hexagonal Na₂O (No. 186) / r²SCAN / mass density 2.449 g/cc / mean distance to the closest neighbouring atom 2.320 angstrom / unit-cell edge length a 3.757 angstrom / c lattice constant 6.875 angstrom / minimum distance from Na to any other atom 2.305 angstrom [experiment: Na2O (Fm-3m): density = 2.395 g/cm³]
Pb2Zn3S4Se (R3m) / r²SCAN / mass density 5.386 g/cc / mean distance to the closest neighbouring atom 2.488 angstrom / unit-cell edge length a 3.946 angstrom / c lattice constant 56.10 angstrom / mean bond length between the Zn site and its 4 nearest neighbours 2.389 angstrom
orthorhombic Y₆HgIn₅ (No. 65) / r²SCAN / mass density 6.868 g/cc / mean distance to the closest neighbouring atom 3.230 angstrom / unit-cell edge length a 5.316 angstrom / b-axis lattice constant 15.94 angstrom / c lattice constant 7.463 angstrom / mean bond length between the Hg site and its 8 nearest neighbours 3.229 angstrom
CsKTeF6 (P312) / HSE / mass density 3.138 g/cc / mean distance to the closest neighbouring atom 2.250 angstrom / unit-cell edge length a 6.549 angstrom / c lattice constant 5.893 angstrom / mean bond length between the Te site and its 6 nearest neighbours 2.074 angstrom
Ti8MgPdZn2 (I4/mmm) / r²SCAN / mass density 5.387 g/cc / mean distance to the closest neighbouring atom 2.788 angstrom / unit-cell edge length a 4.176 angstrom / c lattice constant 22.79 angstrom / mean bond length between the Mg site and its 12 nearest neighbours 2.933 angstrom
Mn2AuSnS4 (I-42m) / GGA-PBEsol / mass density 5.306 g/cc / mean distance to the closest neighbouring atom 2.364 angstrom / unit-cell edge length a 5.489 angstrom / c lattice constant 11.51 angstrom / mean bond length between the Au site and its 4 nearest neighbours 2.482 angstrom
hexagonal Mo₂WN (No. 194) / GGA-PBEsol / mass density 12.51 g/cc / mean distance to the closest neighbouring atom 2.292 angstrom / unit-cell edge length a 2.845 angstrom / c lattice constant 14.77 angstrom / mean bond length between the W site and its 12 nearest neighbours 2.864 angstrom
tetragonal FePtGa₂ (No. 123) / GGA-PBEsol / mass density 12.32 g/cc / mean distance to the closest neighbouring atom 2.587 angstrom / unit-cell edge length a 4.016 angstrom / c lattice constant 3.263 angstrom / mean bond length between the Pt site and its 8 nearest neighbours 2.587 angstrom
orthorhombic Nb₂TaVGe₂ (No. 71) / r²SCAN / mass density 9.601 g/cc / mean distance to the closest neighbouring atom 2.632 angstrom / unit-cell edge length a 3.526 angstrom / b-axis lattice constant 3.883 angstrom / c lattice constant 14.22 angstrom / mean bond length between the Nb site and its 5 nearest neighbours 2.686 angstrom
monoclinic Ti₄Ir₂Si₃Ge (No. 8) / r²SCAN / mass density 8.215 g/cc / mean distance to the closest neighbouring atom 2.460 angstrom / unit-cell edge length a 12.29 angstrom / b-axis lattice constant 7.840 angstrom / c lattice constant 8.692 angstrom / conventional-cell β 135.0 degrees
Co2Pt2Ni3 (Cm) / r²SCAN / mass density 13.36 g/cc / mean distance to the closest neighbouring atom 2.529 angstrom / unit-cell edge length a 8.105 angstrom / b-axis lattice constant 3.665 angstrom / c lattice constant 5.792 angstrom / conventional-cell β 98.59 degrees
tetragonal Cs₃WO₈ (No. 121) / r²SCAN / mass density 5.136 g/cc / mean distance to the closest neighbouring atom 2.019 angstrom / unit-cell edge length a 7.350 angstrom / c lattice constant 8.504 angstrom / mean bond length between the W site and its 8 nearest neighbours 1.980 angstrom
orthorhombic ZnSiN₂ (No. 33) / r²SCAN / mass density 4.901 g/cc / mean distance to the closest neighbouring atom 1.813 angstrom / unit-cell edge length a 5.238 angstrom / b-axis lattice constant 6.256 angstrom / c lattice constant 5.025 angstrom / mean bond length between the Si site and its 4 nearest neighbours 1.745 angstrom [experiment: a = 5.246, b = 6.28, c = 5.022 Å (powder XRD, on the paper's own axes)]
rhombohedral BaLaPSe (No. 160) / HSE / mass density 5.039 g/cc / mean distance to the closest neighbouring atom 3.087 angstrom / unit-cell edge length a 4.436 angstrom / c lattice constant 22.41 angstrom / mean bond length between the Ba site and its 6 nearest neighbours 3.289 angstrom
InGaTe3 (P63/mmc) / r²SCAN / mass density 5.833 g/cc / mean distance to the closest neighbouring atom 2.836 angstrom / unit-cell edge length a 4.559 angstrom / c lattice constant 17.95 angstrom / first-shell ⟨d⟩ at the Te site 2.919 angstrom
triclinic C₁₇H₁₀N₅O₈Te₄ (No. 2) / rVV10 / mass density 2.719 g/cc / mean distance to the closest neighbouring atom 1.271 angstrom / unit-cell edge length a 9.244 angstrom / b-axis lattice constant 11.33 angstrom / c lattice constant 12.20 angstrom / mean bond length between the Te site and its 2 nearest neighbours 2.103 angstrom
tetragonal MnCo₂Ni (No. 119) / GGA-PBEsol / mass density 9.331 g/cc / mean distance to the closest neighbouring atom 2.438 angstrom / unit-cell edge length a 3.448 angstrom / c lattice constant 6.932 angstrom / mean bond length between the Mn site and its 12 nearest neighbours 2.442 angstrom
triclinic InSeO₃H (No. 2) / GGA-PBEsol / mass density 5.028 g/cc / mean distance to the closest neighbouring atom 1.752 angstrom / unit-cell edge length a 3.799 angstrom / b-axis lattice constant 6.549 angstrom / c lattice constant 6.660 angstrom / mean bond length between the H site and its 2 nearest neighbours 1.906 angstrom
tetragonal NiCu₄S₅ (No. 82) / r²SCAN / mass density 4.638 g/cc / mean distance to the closest neighbouring atom 2.193 angstrom / unit-cell edge length a 8.116 angstrom / c lattice constant 5.144 angstrom
cubic Y₂Se₃ (No. 206) / r²SCAN / mass density 4.735 g/cc / mean distance to the closest neighbouring atom 2.856 angstrom / unit-cell edge length a 13.25 angstrom / mean bond length between the Se site and its 4 nearest neighbours 2.866 angstrom [experiment: Y2Se3 (Fddd): density = 5.13 g/cm³]
CaBeZn2S4 (I-42m) / r²SCAN / mass density 3.178 g/cc / mean distance to the closest neighbouring atom 2.248 angstrom / unit-cell edge length a 5.755 angstrom / c lattice constant 9.721 angstrom / mean bond length between the Ca site and its 4 nearest neighbours 2.690 angstrom
A15 V₃Sb (No. 223) / r²SCAN / mass density 7.706 g/cc / mean distance to the closest neighbouring atom 2.527 angstrom / unit-cell edge length a 4.910 angstrom / mean bond length between the V site and its 14 nearest neighbours 2.853 angstrom [experiment: a = 4.941 Å (A15)]
rhombohedral PbHgSe₂ (No. 166) / r²SCAN / mass density 8.876 g/cc / mean distance to the closest neighbouring atom 2.946 angstrom / unit-cell edge length a 4.238 angstrom / c lattice constant 20.41 angstrom / minimum distance from Pb to any other atom 3.055 angstrom
cubic Nb₈AlCo₃Mo₄ (No. 221) / r²SCAN / mass density 8.648 g/cc / mean distance to the closest neighbouring atom 2.723 angstrom / unit-cell edge length a 6.346 angstrom / mean bond length between the Co site and its 8 nearest neighbours 2.731 angstrom
tetragonal Pt₅CuSi (No. 123) / r²SCAN / mass density 16.91 g/cc / mean distance to the closest neighbouring atom 2.527 angstrom / unit-cell edge length a 3.877 angstrom / c lattice constant 6.971 angstrom / mean bond length between the Cu site and its 12 nearest neighbours 2.772 angstrom
tetragonal CaUSi₄ (No. 119) / GGA-PBEsol / mass density 5.894 g/cc / mean distance to the closest neighbouring atom 2.539 angstrom
Sn3SSe2Te3 (P3m1) / r2SCAN+rVV10 / mass density 5.943 g/cc / mean distance to the closest neighbouring atom 2.804 angstrom / unit-cell edge length a 3.941 angstrom / c lattice constant 19.30 angstrom / first-shell ⟨d⟩ at the Sn site 2.801 angstrom
AuGaSTe (R3m) / r2SCAN+D3(BJ) / mass density 7.293 g/cc / mean distance to the closest neighbouring atom 2.500 angstrom / unit-cell edge length a 4.192 angstrom / c lattice constant 19.13 angstrom
tetragonal NaLaZr₂O₆ (No. 123) / r²SCAN / mass density 5.246 g/cc / mean distance to the closest neighbouring atom 2.216 angstrom / unit-cell edge length a 4.088 angstrom / c lattice constant 8.339 angstrom / mean bond length between the Zr site and its 6 nearest neighbours 2.073 angstrom
trigonal Hf₃NiCo₂ (No. 164) / GGA-PBEsol / mass density 12.91 g/cc / mean distance to the closest neighbouring atom 2.689 angstrom / unit-cell edge length a 4.419 angstrom / c lattice constant 10.83 angstrom / mean bond length between the Ni site and its 8 nearest neighbours 2.709 angstrom
LaSiBi2 (P4/mmm) / r²SCAN / mass density 8.704 g/cc / mean distance to the closest neighbouring atom 3.332 angstrom / unit-cell edge length a 4.712 angstrom / c lattice constant 5.026 angstrom / mean bond length between the Si site and its 12 nearest neighbours 3.407 angstrom
tetragonal Cu₃AgIn₅ (No. 119) / r²SCAN / mass density 7.963 g/cc / mean distance to the closest neighbouring atom 2.678 angstrom / unit-cell edge length a 4.420 angstrom / c lattice constant 18.63 angstrom / mean bond length between the Cu site and its 8 nearest neighbours 2.701 angstrom